Simulation summary

trigonal Mg₅Ta₄O₁₅ (P3c1) by HSE06 => calculated band gap 5.61 eV
hexagonal GeI₂ (P6₃/m) by HSE06 => calculated band gap 1.20 eV; vs experimental value: GeI2 (P-3m1): band gap = 2.59 eV (optical measurement)
orthorhombic Mn₂TiO₆ (Pnnm) by HSE06 => calculated band gap 2.34 eV
orthorhombic Ni₁₂Ge₁₂H (Amm2), no spin by r2SCAN => calculated band gap 0.00 eV
triclinic La₈Sc₈SbAsSe₂₀Br₂ (P1) by DD-RSH-CAM with spin-orbit coupling => calculated band gap 1.98 eV
SiC (Pnnm) by DD-r²SCANH => calculated band gap 3.61 eV; vs experimental value: SiC (phase not stated): band gap = 2.3 eV (298 K, one of two polymorphs)
orthorhombic Mg₂ZnTeSe₂ (Imm2) by HSE06 => calculated band gap 2.83 eV
tetragonal Ba₂₄ThZr₂RuO₃₂ (P4/mmm) by r2SCAN => calculated band gap 1.40 eV